{"compound": "CoMnGe", "space_group": "P63/mmc", "system": "uniaxially strained by -1.5% along [11-20]", "method": "MACE-MPA-0 (machine-learned potential)", "strain energy Es [meV/atom]": 2.128, "applied uniaxial stress (σ > 0 for tension) [GPa]": -3.593}
{"compound": "C16H4I4As4", "space_group": "P-1", "system": "at a pressure of 1.5 GPa", "method": "r2SCAN+D3(BJ)", "calculated density [g cm⁻³]": 3.716, "average distance from each atom to its closest neighbor [Å]": 1.474, "average distance from the As site to its 2 nearest neighbors [Å]": 1.896}
{"compound": "lapieite (NiCuSbS3)", "system": "under biaxial strain of -0.5% in the (001) plane", "method": "DFT-r2SCAN", "average electron effective mass [m0]": 0.57}
{"compound": "YSF", "space_group": "P63/mmc", "method": "DFT-HSE06", "calculated minimum vertical band gap [eV]": 4.406}
{"compound": "Ir2USi2", "space_group": "I4/mmm", "method": "DFT-r2SCAN", "mean atomic volume [A^3/atom]": 16.5, "observed": "Ir2USi2 (P4/nmm): volume = 16.25 Å³/atom (diffraction)"}
{"compound": "CdSe", "space_group": "P63/mmc", "system": "input structure in space group C2/m", "method": "DFT (LDA)", "mean atomic volume [A^3/atom]": 26.3, "observed": "CdSe (P63mc): volume = 28.05 Å³/atom (diffraction)"}
{"compound": "Mn3Si", "space_group": "Pm-3m", "method": "PET-OMat-S (machine-learned potential)", "E_f [eV atom⁻¹]": -0.31, "observed": "Mn3Si (Fm-3m): formation enthalpy = -137 kJ/mol (298 K)"}
{"compound": "ReF6", "space_group": "R-3", "method": "rVV10", "magnetization M [μB per atom]": 0.14}
{"compound": "Cu4Sr2Ba", "space_group": "Immm", "method": "DFT-PBEsol", "average DOS within approximately ±0.2 eV of the Fermi level [states/eV per atom]": 0.528}
{"compound": "Pt3Zr", "space_group": "Pm-3m", "system": "lattice fixed to that of LaPt3", "method": "rSCAN", "average DOS within approximately ±0.2 eV of the Fermi level [states/eV per atom]": 0.286, "Fermi velocity averaged over the Fermi surface [10⁵ m/s]": 2.649}
{"compound": "EuCuAs", "space_group": "P4/nmm", "method": "DFT-HSE06", "remark": "doubtful: it includes the strain energy of another functional's geometry", "total-energy difference E − E_I41md [meV/atom]": 48.36}
{"compound": "Zr3Hf3GeSi2", "space_group": "P-62m", "system": "under biaxial strain of +0.5% in the (11-20) plane", "method": "DFT-PBEsol", "mean atomic volume [A^3/atom]": 19.2}